{"formula": "Al3 As2 P1", "sg": "Cmc2_1, No. 36", "xc": "GW (G₀W₀@PBE)", "theoretical minimum direct band gap [eV]": 2.776}
{"formula": "Rb2Ge2Br3I3", "sg": "Cm", "xc": "HSE06@PBE", "theoretical minimum direct band gap [eV]": 0.785}
{"formula": "ordered Ge0.1Si0.9", "sg": "R3m, No. 160", "case": "-2% strain applied along the [1-100] axis", "xc": "GGA-PBE", "theoretical minimum direct band gap [eV]": 1.318}
{"formula": "wurtzite BN", "case": "under biaxial strain of -1.2% in the (0001) plane", "xc": "HSE06 hybrid DFT", "theoretical minimum direct band gap [eV]": 10.03, "observed": "BN (hexagonal layered, P63/mmc): smallest direct gap 6.36 eV (film, 300 K, photocurrent excitation spectroscopy)"}
{"formula": "S1 Se2 Y2", "sg": "P-6m2, No. 187", "xc": "HSE06@PBE", "theoretical minimum direct band gap [eV]": 2.636}
{"formula": "Cd3 S1 Se3 Zn1", "sg": "Cm, No. 8", "case": "+3% biaxial strain in (001), no Poisson relaxation", "xc": "GGA-PBE", "theoretical minimum direct band gap [eV]": 0.422}
{"formula": "O4 Si1 Zr1", "sg": "Cmmm, No. 65", "xc": "BLYP", "theoretical minimum direct band gap [eV]": 1.482}
{"formula": "Ag1 In1 S4 Zn2", "sg": "I-42m, No. 121", "xc": "HSE06@PBE", "theoretical minimum direct band gap [eV]": 2.157}
{"formula": "Al1 Ga1 N3 Sc1", "sg": "I4mm, No. 107", "case": "under biaxial strain of -2% in the (001) plane", "xc": "GGA-PBEsol", "theoretical minimum direct band gap [eV]": 0.650}
{"formula": "K3Cu3As2", "sg": "R-3m", "case": "-3% biaxial strain in the (0001) plane", "xc": "r2SCAN meta-GGA", "theoretical minimum direct band gap [eV]": 1.244}
{"formula": "Au1 Cl6 Cs2 Na1", "sg": "I4/mmm, No. 139", "case": "under biaxial strain of -1.2% in the (110) plane", "xc": "HSE06@PBE", "theoretical minimum direct band gap [eV]": 2.160}
{"formula": "As6 B1 Ga5", "sg": "P3m1, No. 156", "case": "under biaxial strain of +3% in the (10-10) plane", "xc": "HSEsol", "remark": "doubtful: the gap is so narrow that the bands may be crossed or inverted", "theoretical minimum direct band gap [eV]": 0.134}
{"formula": "Cu1 I4 Sb1", "sg": "P2/m, No. 10", "xc": "GW (G₀W₀@LDA)", "theoretical minimum direct band gap [eV]": 0.985}
{"formula": "LiBiCl6", "sg": "R-3", "case": "-1% uniaxial strain along [0001]", "xc": "RPBE", "theoretical minimum direct band gap [eV]": 0.710}
{"formula": "ordered Sc0.5Ga0.5N", "sg": "R-3m, No. 166", "xc": "GGA-PBEsol", "theoretical minimum direct band gap [eV]": 2.867}
{"formula": "WMo3Se8", "sg": "Pmm2", "case": "+0.75% biaxial strain in the (010) plane", "xc": "r²SCAN+rVV10", "theoretical minimum direct band gap [eV]": 1.348}